Simulation summary

GGA-PBE gives the (11-20) surface of InAlPAs [R3m] (4.1 Å film) a surface energy per unit area of 0.45 J/m2.
LAK predicts that the (100) surface of monoclinic tantalum diphosphide (TaP2) [C2/m] (film thickness 15.4 Å) (remark: doubtful: it includes the strain energy of another functional's geometry) has a surface energy per unit area of 2.45 J/m2.
PET-OMAD-S (machine-learned potential) gives Ga2Al3As4Sb [R3m] a single-crystal elastic constant C44 of 29.79 GPa.
PET-OMat-S (machine-learned potential) predicts that tetragonal Pt3Pd5 [I4/mmm] has a B0 of 194 GPa.
GGA-PBEsol gives the (11-20) surface of PdAu [R-3m] (4.2 Å film) an electronic density of states near the Fermi level (within about 0.2 eV) of 1.140 states/eV per atom.
GGA-PBE predicts that the (10-10) surface of TaAl [R-3m] (5.9 Å film) has a surface energy per unit area of 1.94 J/m2.
DFT-LDA predicts that the (11-20) surface of rhombohedral Si2CGe [R3m] (film thickness 6.6 Å) (remark: doubtful: the cell, or its vacuum, may be too small for this result) has a surface energy per unit area of 0.84 J/m2.
r2SCAN meta-GGA gives neutral antisite Be on the Si sublattice in trigonal NbYBe2Si2 [P-3m1] (+2% biaxial epitaxial strain on (0001) (ordered-phase indexing), 24-atom simulation cell) an electronic density of states near the Fermi level (within about 0.4 eV) of 0.292 states/eV per atom.
PBE+D3(BJ) predicts that an ultrathin sheet of rhombohedral In2SeS [R3m] (number of layers: 2) has a VBM depth below vacuum of 5.79 eV.
GGA-PBE gives the (010) surface of monoclinic NbTaO5 [P2_1/m] (film thickness 7.7 Å) a VBM depth below vacuum of 6.51 eV.
Experimentally, bulk PbS0.5Se0.5 (alloy, Fm-3m) has a band gap of 0.33 eV (300 K). HSE03 gives the (110) surface of tetragonal Pb2SSe [P4/mmm] (film thickness 6.0 Å) a theoretical minimum vertical band gap of 1.793 eV.
GGA-PBEsol predicts that the (100) surface of orthorhombic GaLiSSe [Pmn2_1] (film thickness 7.8 Å) has an electron affinity (EA) of 3.83 eV.